orthorhombic Ni₃Cu₃Sn₂ in Pmm2, orthorhombic, ε_biax = +3% in the (100) plane by PBEsol => mean density of states in a window of roughly ±0.2 eV centred on EF 0.542 states/eV per atom, strain-induced change in total energy 14.99 meV atom⁻¹, avg. in-plane stress (+ = tension) 5.872 GPa
hexagonal Sc₂MnO₃S in P6̄m2, hexagonal by PBEsol => mean density of states in a window of roughly ±0.2 eV centred on EF 0.260 states/eV per atom, near-EF spin polarization -60.38 %
La2AgInSb4 in P-4m2, at 3 GPa by r2SCAN => mean density of states in a window of roughly ±0.2 eV centred on EF 0.410 states/eV per atom
tetragonal lithium iron arsenide in P4/nmm, tetragonal by PBEsol => mean density of states in a window of roughly ±0.2 eV centred on EF 0.613 states/eV per atom, near-EF spin polarization -39.29 %, maximum local spin moment 0.336 Bohr magnetons
monoclinic AgCuAl₂ in Cm, monoclinic, +1.6% axial strain in the [001] direction by PBE => mean density of states in a window of roughly ±0.2 eV centred on EF 0.335 states/eV per atom, mean Fermi speed 9.725 10⁵ m/s, strain-induced change in total energy 0.991 meV atom⁻¹, uniaxial tensile stress (negative in compression) 1.068 GPa
NbWSe4 in P-6m2 by optB88-vdW => mean density of states in a window of roughly ±0.2 eV centred on EF 0.483 states/eV per atom
tungsten diselenide, 2D form, lattice fixed to that of PtSe₂ by r2SCAN (remark: doubtful) => mean density of states in a window of roughly ±0.2 eV centred on EF 0.471 states/eV per atom
K in Im-3m by LDA => mean density of states in a window of roughly ±0.2 eV centred on EF 0.658 states/eV per atom, mean Fermi speed 8.741 10⁵ m/s, Hill shear modulus 2.95 GPa, Young's modulus (Voigt–Reuss–Hill average) 7.83 GPa, single-crystal elastic constant C11 10.04 GPa, single-crystal elastic constant C12 6.39 GPa [measured: shear modulus = 1.3 GPa (bcc), Young's modulus = 3.53 GPa (bcc), C11 = 3.7 GPa (300 K), C12 = 3.15 GPa (single crystal)]
hexagonal ZrMoTe₄ in P6̄m2, hexagonal by r2SCAN => mean density of states in a window of roughly ±0.2 eV centred on EF 0.208 states/eV per atom
Pb2TeS in Ima2 by PBEsol (remark: doubtful) => mean density of states in a window of roughly ±0.2 eV centred on EF 0.169 states/eV per atom
cubic vanadium mononitride by MS2 => mean density of states in a window of roughly ±0.2 eV centred on EF 0.760 states/eV per atom
cubic TiRh in Pm3̄m, cubic, lattice fixed to that of FeRh by WC => mean density of states in a window of roughly ±0.2 eV centred on EF 1.286 states/eV per atom, mean Fermi speed 3.732 10⁵ m/s
SnGe3 in P3m1, +1.6% biaxial strain in the (0001) plane by r2SCAN => mean density of states in a window of roughly ±0.2 eV centred on EF 0.049 states/eV per atom
HfN in P63/mmc, +3.6% uniaxial strain along [0001] by PBE => mean density of states in a window of roughly ±0.2 eV centred on EF 0.300 states/eV per atom, strain-induced change in total energy 22.88 meV atom⁻¹, uniaxial tensile stress (negative in compression) 16.74 GPa
WTiO4 in Cmmm, +3% biaxial strain in the (010) plane by PBEsol => mean density of states in a window of roughly ±0.2 eV centred on EF 0.675 states/eV per atom, strain-induced change in total energy 35.48 meV atom⁻¹, avg. in-plane stress (+ = tension) 16.40 GPa
hexagonal RhCu in P6̄m2, hexagonal, ε_biax = -1% in the (0001) plane by SCAN (remark: doubtful: the run may have ended in a false, metastable or unconverged electronic or spin state) => mean density of states in a window of roughly ±0.2 eV centred on EF 1.294 states/eV per atom, mean Fermi speed 2.830 10⁵ m/s, maximum local spin moment 0.000 Bohr magnetons, strain-induced change in total energy 13.96 meV atom⁻¹
PtRu5 in Pmmm, on the lattice of PtNi5 by PBE => mean density of states in a window of roughly ±0.2 eV centred on EF 0.833 states/eV per atom
tetragonal MnFeAl₂Sn₂ in P4̄m2, tetragonal, ε_biax = -2.4% in the (001) plane by LDA => mean density of states in a window of roughly ±0.2 eV centred on EF 0.747 states/eV per atom, near-EF spin polarization -55.41 %, maximum local spin moment 1.917 Bohr magnetons
SnPbSi2Ge4 in Fmm2, -4.5% biaxial strain in the (001) plane by PBEsol => mean density of states in a window of roughly ±0.2 eV centred on EF 0.090 states/eV per atom, strain-induced change in total energy 37.02 meV atom⁻¹, avg. in-plane stress (+ = tension) -5.384 GPa
tetragonal PdAuAg₆ in P4/mmm, tetragonal, -2% axial strain in the [001] direction by rVV10 => mean density of states in a window of roughly ±0.2 eV centred on EF 0.234 states/eV per atom
B20 nickel monosilicide by PBEsol => mean density of states in a window of roughly ±0.2 eV centred on EF 0.327 states/eV per atom
trigonal InGaNAs in P3m1, trigonal, +2.4% axial strain in the [0001] direction by LDA+SOC => mean density of states in a window of roughly ±0.2 eV centred on EF 0.113 states/eV per atom
Hf3ZrCN3 in R3m by PBE => mean density of states in a window of roughly ±0.2 eV centred on EF 0.291 states/eV per atom
rhombohedral V₂AlGaO₆ in R3, rhombohedral by PBEsol => mean density of states in a window of roughly ±0.2 eV centred on EF 0.561 states/eV per atom, near-EF spin polarization 99.94 %, maximum local spin moment 1.806 Bohr magnetons